lithium nickel phosphide LiNi2P2 (#139), (001)-oriented surface, without spin polarization by r2SCAN meta-GGA -> work function Φ 3.61 eV
Bi2Se2S (Pnma) by r2SCAN+rVV10 -> r2SCAN BTE mean free path Λ50 at 50% thermal conductivity accumulation at room temperature 13.5 nm, average LTC at room temperature excluding isotope scattering, from r2SCAN Boltzmann transport calculations 0.99 W m-1 K-1, four-phonon scattering fraction for heat-carrying modes at room temperature from the Boltzmann transport equation with r2SCAN 8.9 %, lattice thermal conductivity along the most conductive direction at room temperature (BTE, r2SCAN) 1.61 W m-1 K-1
hafnium titanium nitride HfTiN (#65), (021)-oriented surface by r2SCAN meta-GGA -> surface energy γ 2.28 J m⁻²
La2Y (I4/mmm) by DFT (PBEsol) -> E_f 0.03 eV per atom
wurtzite AlSb (#186) by r2SCAN+rVV10 -> bulk modulus K 57 GPa [expt.: AlSb (F-43m): bulk modulus 58.2 GPa]
Zn2SiO4 (Pc) by r2SCAN meta-GGA -> rigidity modulus 35 GPa, E 92 GPa
ZnTh6S4 (Cmcm) by r2SCAN meta-GGA -> bulk modulus K 98 GPa
(10-10) rhombohedral KNbO3 surface by r2SCAN meta-GGA -> surface energy γ 0.91 J m⁻²
Ba2CuO6Te (#36), temperature: 300 by Boltzmann equation in the hybrid HSE06 -> HSE06 average phonon linewidth-to-frequency ratio at room temperature 3.0 %, off-diagonal fraction κOD/κL at room temperature from phonon Boltzmann transport at the HSE06 level 16.02 %
Zn2(NH2)Br3 (C2) by HSE06 hybrid DFT -> computed band gap 4.53 eV
LaNiO3 (R-3c) by r2SCAN meta-GGA -> largest atom-resolved magnetic moment 0.98 Bohr magnetons, volume magnetization μ0M 0.21 T, magnitude of the spin polarization at the Fermi level 100 %, E(lowest non-FM order) − E(FM) 13 meV per magnetic atom
B6Cu6InSe6 (#2) by r2SCAN meta-GGA -> ρ_calc 5.66 g cm⁻³, E_coh per atom 4.29 eV per atom
SSi8Zn (#160) by r2SCAN meta-GGA -> average volume per atom 20.2 Å^3/atom
As2La8O8Se (#12) by r2SCAN+rVV10 -> average volume per atom 21.9 Å^3/atom
magnesium vanadium oxide Mg3VO4 (#13) by r2SCAN+U (remark: without scattering by spins) -> κph,a (300 K, r2SCAN+U BTE) 25.06 W m-1 K-1, b-axis lattice thermal conductivity κl at room temperature from Boltzmann transport theory at the r²SCAN+U level 19.62 W m-1 K-1, κL along c at room temperature (r2SCAN+U, phonon BTE) 25.80 W m-1 K-1, largest principal value of the r2SCAN+U BTE lattice thermal conductivity tensor at room temperature 26.32 W m-1 K-1, average lattice thermal conductivity of the isotopically pure crystal at room temperature (BTE, r2SCAN+U) 24.25 W m-1 K-1
Sr4Re6O19 (I23) by r2SCAN, at 300 K with vibrations -> mean atomic volume at room temperature (r²SCAN, lattice vibrations included) 13.62 Å^3/atom
KMoOCl2F3 (P-1), (001) surface by r2SCAN+rVV10 -> surface energy γ 0.10 J m⁻²
Ru4Si3 (I4/mmm), spin-orbit: if heavy by r2SCAN meta-GGA -> ρph(300 K) along the best-conducting direction (r2SCAN, SOC-corrected where applicable) 16.58 μΩ cm, ρ_max/ρ_min over directions (r2SCAN, SOC-corrected where applicable) 4.58, phonon contribution to the resistivity at 77 K from Ziman's formula with the r2SCAN functional and any spin-orbit coupling (SOC) correction 3.29 μΩ cm, relative increase in electron-phonon resistivity with temperature at room temperature in r²SCAN (spin-orbit correction included, if any) 0.369 % per K, electron Drude lifetime τD at room temperature from r2SCAN, with spin–orbit correction if any 7.3 fs, ωp (r2SCAN + SOC correction, if any) 5.47 eV
Cu-Sn compound Cu3Sn (#194) by r2SCAN+rVV10 -> plasma frequency along the a axis 7.31 eV, intraband plasma frequency for b-axis polarisation 7.31 eV, ħω_p,c 7.38 eV, maximum plasma frequency over all directions 7.38 eV
lithium niobium oxide Li3NbO4 (#31) by r2SCAN meta-GGA -> average volume per atom 11.2 Å^3/atom [expt.: Li3NbO4 (C2/m): volume 9.39 Å³/atom (20 K, diffraction)]
niobium tungsten silicide NbWSi4 (#123) by r2SCAN meta-GGA -> average volume per atom 14.0 Å^3/atom
strontium lead selenide SrPb4Se5 (#87), temperature: 600, bands: hse06, carriers: electrons, doping: 19 by strained cells' levels (r2SCAN, without spin-orbit coupling) -> deformation potential Ξ of the conduction band 1.2 eV
pyrochlore Gd2Hf2O7 by HSE06 hybrid DFT -> computed band gap 5.00 eV
tantalum tungsten rhenium sulfide TaW2ReS8 (#59) by r2SCAN+rVV10 -> rigidity modulus 41 GPa, E 99 GPa
GePb2Se2Te (#156), temperature: 600, bands: hse06, doping: 19 by Boltzmann transport in two models of scattering (r2SCAN's bands fitted to HSE06's, with spin-orbit coupling) -> two-signed Seebeck coefficient at 600 K -22 μV K⁻¹
lanthanum neodymium zirconium oxide LaNdZr2O7 (#74), temperature: 300 by r2SCAN meta-GGA -> lattice thermal conductivity along the most conductive direction at room temperature (BTE, r2SCAN) 1.45 W m-1 K-1, average LTC at room temperature excluding isotope scattering, from r2SCAN Boltzmann transport calculations 1.36 W m-1 K-1, four-phonon scattering fraction for heat-carrying modes at room temperature from the Boltzmann transport equation with r2SCAN 21.6 %, r2SCAN BTE mean free path Λ50 at 50% thermal conductivity accumulation at room temperature 2.2 nm, κ_lat along the a axis at room temperature from the phonon Boltzmann equation in r2SCAN 1.30 W m-1 K-1, κL along b at room temperature (r2SCAN, phonon BTE) 1.45 W m-1 K-1
Ta-Mo compound TaMo3 (#129), (112)-oriented surface by r2SCAN meta-GGA -> surface energy γ 3.29 J m⁻²
strontium praseodymium niobium oxide Sr2Pr3Nb3O14 (#5) by HSE06 hybrid DFT (remark: 4f levels left out) -> computed minimum direct band gap 4.56 eV
BaCu2GeSe4 (P3121) by r2SCAN+rVV10 -> κ_lat along the a axis at room temperature from the phonon Boltzmann equation in r2SCAN 1.58 W m-1 K-1, κL along b at room temperature (r2SCAN, phonon BTE) 1.58 W m-1 K-1, lattice thermal conductivity along the c axis at room temperature (BTE, r2SCAN) 1.69 W m-1 K-1, r2SCAN BTE mean free path Λ50 at 50% thermal conductivity accumulation at room temperature 71.2 nm, average LTC at room temperature excluding isotope scattering, from r2SCAN Boltzmann transport calculations 1.62 W m-1 K-1, four-phonon scattering fraction for heat-carrying modes at room temperature from the Boltzmann transport equation with r2SCAN 7.3 %
CuO14S2Te2Y2 (#2) by r2SCAN+U -> bulk modulus K 58 GPa
lead zinc platinum oxide PbZn2Pt2O8 (#58) by r2SCAN meta-GGA -> E_f -1.01 eV per atom
(10-12) F9Ga3H4N surface (#186) by DFT (PBEsol) (remark: perhaps lowered by a distortion) -> surface energy γ 0.02 J m⁻²